In experiments on LiCl (Fm-3m), the highest zone-centre phonon is 201 cm⁻¹ (film, far-infrared transmission). We ran PBEsol on wurtzite lithium chloride (-1.6% (0001) biaxial strain) (remark: without LO-TO splitting) and found that its highest optical phonon frequency at Γ is 395 cm^-1.

When a two-dimensional structure of tungsten(IV) selenide is calculated with r2SCAN (remark: without LO-TO splitting), the highest optical phonon frequency at Γ is 308 cm^-1.

We ran MACE-MPA-0 (machine-learned potential) on FeLiN [P6<sub>3</sub>mc] (under uniaxial strain of +1.5% in the [0001] direction) (remark: doubtful: it relaxed to a cell whose proportions differ from the given one's by over 8%; without LO-TO splitting) and found that its highest optical phonon frequency at Γ is 431 cm^-1.

We ran MACE-MPA-0 (machine-learned potential) on ordered Al<sub>0.75</sub>In<sub>0.25</sub> [Pm-3m] (+0.75% (111) biaxial strain) (remark: without LO-TO splitting) and found that its highest optical phonon frequency at Γ is 219 cm^-1.

As measured, BaTiO3 (Amm2) has a highest zone-centre phonon of 532 cm⁻¹ (Raman scattering). We ran PBEsol on orthorhombic perovskite barium titanium oxide (remark: without LO-TO splitting) and found that its highest optical phonon frequency at Γ is 513 cm^-1.

When unstrained GaN (P63mc) is measured, the highest zone-centre phonon is 692 cm⁻¹ (300 K, inelastic x-ray scattering). We ran PBE on wurtzite GaN [P63mc] (-2% biaxial strain in the (0001) plane) (remark: without LO-TO splitting) and found that its highest optical phonon frequency at Γ is 674 cm^-1.

When ordered W<sub>0.5</sub>Mo<sub>0.5</sub>O<sub>3</sub> [Fm-3m] is calculated with PBEsol (remark: without LO-TO splitting), the highest optical phonon frequency at Γ is 1023 cm^-1.

When CdHgBr4 [P-4m2] (-1% biaxial strain in the (001) plane) is calculated with PBE+D3(BJ) (remark: without LO-TO splitting), the highest optical phonon frequency at Γ is 192 cm^-1.

When Ag<sub>2</sub>AuNi<sub>3</sub>Sn<sub>2</sub> [Pmm2] is calculated with SevenNet-l3i5 (machine-learned potential) (remark: without LO-TO splitting), the highest optical phonon frequency at Γ is 188 cm^-1.

When tetragonal tungstic oxide [P4/ncc] (pressurized to 4 GPa) is calculated with PET-OMat-S (machine-learned potential) (remark: without LO-TO splitting), the highest optical phonon frequency at Γ is 1032 cm^-1.

We ran PET-OMat-S (machine-learned potential) on In2Ga2AsSb3 [Pmm2] (remark: without LO-TO splitting) and found that its highest optical phonon frequency at Γ is 210 cm^-1.

When L10 FeNi (pressurized to 9 GPa) is calculated with EAM (force field) (remark: without LO-TO splitting), the highest optical phonon frequency at Γ is 336 cm^-1.

When ScTe<sub>2</sub>Tl [R-3m] is calculated with PBE (remark: without LO-TO splitting), the highest optical phonon frequency at Γ is 221 cm^-1.

When Cu<sub>4</sub>FeMn<sub>2</sub>Pt [Pmm2] is calculated with MACE-MPA-0 (machine-learned potential) (remark: without LO-TO splitting), the highest optical phonon frequency at Γ is 238 cm^-1.

When hcp Rh [P63/mmc] (at 1.5 GPa) is calculated with GFN1-xTB (tight binding) (remark: without LO-TO splitting), the highest optical phonon frequency at Γ is 185 cm^-1.

We ran GFN1-xTB (tight binding) on titanium(III) nitride ((001)-plane biaxial strain: +1.5%, cell clamped out of plane) (remark: without LO-TO splitting) and found that its highest optical phonon frequency at Γ is 283 cm^-1.